DFT results

When Ce5Sb4As (I4/mmm) is calculated with r2SCAN+rVV10, the volume per atom is 32.5 Å³/atom.
We ran r2SCAN+rVV10 on C6H4O4N2 (P-1) and found that its volume per atom is 9.5 Å³/atom.
Measurements on Ce (P63/mmc) find a volume of 34.38 Å³/atom (diffraction). When alpha-Ce (Fm-3m) (no spin) is calculated with DFT-r2SCAN, the volume per atom is 25.4 Å³/atom.
When AgAsTeO6 (P312) is calculated with DFT-r2SCAN, the volume per atom is 12.9 Å³/atom.
Experimentally, CuNb3O8 (P21/c) has a volume of 11.67 Å³/atom (diffraction). We ran r2SCANh on CuNb3O8 (P21/c) and found that its volume per atom is 11.6 Å³/atom.
Experimentally, Sr3Ga3TaSi2O14 (P321) has a volume of 13.15 Å³/atom (diffraction). When langasite-type Sr3Ga3TaSi2O14 is calculated with DFT-r2SCAN, the volume per atom is 13.2 Å³/atom.
Experimentally, K2ZrSi2O7 (P21/c) has a volume of 14.20 Å³/atom (diffraction). When K2ZrSi2O7 (P2_1/c) is calculated with DFT-r2SCAN, the volume per atom is 14.1 Å³/atom.
When Hf2Ta2C3 (R-3m) is calculated with DFT-r2SCAN, the volume per atom is 13.1 Å³/atom.
When Sr4Mg3Au (P4/mmm) is calculated with DFT-r2SCAN, the volume per atom is 34.1 Å³/atom.
When Mg8Cd4Zn3SnS16 (Cm) (nonmagnetic calculation) is calculated with r2SCANh, the volume per atom is 23.0 Å³/atom.
We ran r2SCAN+U on BaCu8Mg2V6O26 (Pm) and found that its volume per atom is 12.3 Å³/atom.
When ScHf5N6 (C2/m) is calculated with DFT-r2SCAN, the volume per atom is 11.5 Å³/atom.
When LiAgMgI4 (I-4) is calculated with DFT-r2SCAN, the volume per atom is 37.1 Å³/atom.
When ordered Sn0.75Ge0.25Te (R3m) is calculated with r2SCAN+rVV10, the volume per atom is 31.2 Å³/atom.
When Bi3GeS6 (R-3) is calculated with r2SCAN+rVV10, the volume per atom is 25.6 Å³/atom.
We ran DFT-r2SCAN on Ca8NiCoNb8O24 (P-1) (no spin) and found that its volume per atom is 12.0 Å³/atom.
When Ag2HgSiSe4 (I-42m) is calculated with HSE06+D3, the volume per atom is 24.7 Å³/atom.
When Sr7Bi12MgO38 (R3) is calculated with r2SCANh, the volume per atom is 15.6 Å³/atom.
Measurements on Ba (Im-3m) find a volume of 62.50 Å³/atom (5 K, diffraction). When fcc Ba is calculated with rev-vdW-DF2, the volume per atom is 59.5 Å³/atom.
We ran DFT-r2SCAN on CaTiAsTe (R3m) and found that its volume per atom is 24.1 Å³/atom.
When Sn15CH64 (P1) is calculated with rev-vdW-DF2, the volume per atom is 15.8 Å³/atom.
We ran r2SCAN+rVV10 on MgGa(HPO4)(PO4)·2H2O (P2_1) and found that its volume per atom is 9.7 Å³/atom.
When Pr5NiSb2 (Pbam) is calculated with r2SCAN+rVV10, the volume per atom is 29.7 Å³/atom.
When K2NaGaAs2 (Ibam) is measured, the volume is 27.31 Å³/atom (diffraction). We ran r2SCAN+rVV10 on K2NaGaAs2 (Ibam) and found that its volume per atom is 26.8 Å³/atom.